Crystal	Symmetry	Case	Method	Remark	Result	lab value
ZrCuSiAs	P4/nmm	-2% biaxial strain in the (001) plane	r²SCAN	-	unit cell dimension a 3.578 angstrom; c lattice constant 9.901 angstrom; volumetric mass density 6.755 g/cm^3; avg. NN distance rNN 2.565 angstrom; minimum distance from Cu to its nearest neighbors 2.497 angstrom; distance from copper to the furthest atom in its first coordination sphere 2.530 angstrom	unstrained ZrCuSiAs (ZrCuSiAs type, P4/nmm): a = 3.674, c = 9.571 Å
vanadium selenide (VSe)	Cmcm, orthorhombic	+3% biaxial strain in the (001) plane	PBE+U	-	magnetization M 0.00 μ_B/atom	-
LuSi2TaO8	I-4, tetragonal	-	MACE-MPA-0+D3(BJ) (machine-learned potential)	-	single-crystal elastic constant C44 86.72 GPa; Poisson's ratio from the Hill-averaged bulk and shear moduli 0.298; isotropic aggregate VP 7.006 km s⁻¹; polycrystalline transverse sound velocity 3.757 km s⁻¹; Debye temperature from elastic wave velocities 583.2 K	-
tantalum tungsten carbide (Ta2WC3)	C2/m, monoclinic	+1% biaxial strain in the (001) plane	revPBE	-	density of states N(E) averaged over approximately EF ± 0.4 eV 0.364 states/eV per atom	-
ScAlO3	R3c	-	rigid-ion Morse (force field)	without LO-TO splitting	top zone-centre optical mode 827 cm-1	-
Li2SnN2	P-3m1	+1.5% uniaxial strain along [0001]	PET-OMat-S (machine-learned potential)	-	volume per atom 10.4 Å3/atom	-
B1 PbTe	-	-	HSE06@PBE	-	computed electronic band gap 0.97 eV	band gap = 0.19 eV (rock salt, 4 K, earlier experiment)
Nb3Mo3C4	P4mm	at 2.5 GPa	r²SCAN	-	volume per atom 12.2 Å3/atom	-
fcc Co	-	-	WC	-	density of states N(E) averaged over approximately EF ± 0.2 eV 1.190 states/eV per atom; avg. Fermi velocity vF 3.682 10⁵ m/s; spin polarization ratio near the Fermi energy -73.54 %; maximum spin magnetic moment on a single atom 1.702 μB	Co (cubic close-packed (fcc), nanocrystalline, Fm-3m): ordered moment = 1.8 μB (film, 21.6 nm, for Co, 300 K, SQUID magnetometry)
MnP-type CrP	-	-	GGA-PBE	-	density of states N(E) averaged over approximately EF ± 0.2 eV 0.812 states/eV per atom	-
Sr2PbMnO6	P-3m1	-	rVV10+U	not the ground state	magnetization M 0.30 μ_B/atom	-
SiGe7	P-43m	-1% biaxial strain in the (110) plane	GFN1-xTB (tight binding)	-	volume per atom 23.7 Å3/atom	-
lead tin selenide (Pb4SnSe5)	I4/mmm, tetragonal	-3% biaxial strain in the (001) plane	GGA-PBEsol	-	relative change in the (001) interplanar spacing 0.508 %	-
eta-Cu2In	-	-	GGA-PBEsol	-	density of states N(E) averaged over approximately EF ± 0.2 eV 0.183 states/eV per atom	-
GaInAsBi	R3m, rhombohedral	-	PET-MAD-S 1.6 (machine-learned potential)	-	Voigt–Reuss–Hill shear modulus 25.89 GPa; modulus of elasticity (Hill average) 65.64 GPa; single-crystal elastic constant C11 86.81 GPa; single-crystal elastic constant C12 30.82 GPa; single-crystal elastic constant C13 23.81 GPa; single-crystal elastic constant C33 93.80 GPa	-
ruthenium iridium nickel silicide (RuIrNiSi6)	I4mm, tetragonal	-	SevenNet-0 (machine-learned potential)	-	formation energy -0.44 eV/atom	-
BAs	P6_3/mmc, hexagonal	+1.5% biaxial strain in the (0001) plane	rev-vdW-DF2	-	unit cell dimension a 3.440 angstrom; c lattice constant 7.322 angstrom; volumetric mass density 3.795 g/cm^3; avg. NN distance rNN 1.986 angstrom; minimum distance from B to its nearest neighbors 1.986 angstrom; distance from boron to the furthest atom in its first coordination sphere 1.986 angstrom	unstrained BAs (zincblende, F-43m): density = 5.22 g/cm³ (300 K)
cadmium tin oxide (CdSnO3)	C2/m, monoclinic	-3% biaxial strain in the (010) plane, other dimensions held	GGA-PBE	-	E_strain 20.39 meV per atom; ⟨σ∥⟩ (tension positive) -7.462 GPa	-
potassium scandium fluoride (KScF4)	I-4m2, tetragonal	-	LDA	-	computed Eg^dir 5.811 eV	-
Pb2Cd4Se3Te3	P3m1, trigonal	-	GLLB-SC	-	CBM effective mass 0.29 m₀	-
vanadium tin selenide (VSnSe4)	-	isolated sheet	vdW-DF-cx	doubtful: it includes the strain energy of another functional's geometry	formation energy -0.39 eV/atom	-
manganese gallium silicide (Mn2GaSi)	Pmn2_1, orthorhombic	spins ferromagnetic	r²SCAN	-	density of states N(E) averaged over approximately EF ± 0.2 eV 0.403 states/eV per atom; spin polarization ratio near the Fermi energy -13.60 %; maximum spin magnetic moment on a single atom 2.981 μB	-
europium telluride (EuTe)	Fm-3m, cubic	+1% uniaxial strain along [111]	PET-OMat-S (machine-learned potential)	-	volume per atom 35.3 Å3/atom	unstrained EuTe (Fm-3m): volume = 35.68 Å³/atom (diffraction)
Cu4In3AlO8	P2/m	-	MACE-MPA-0 (machine-learned potential)	-	volume per atom 13.3 Å3/atom	-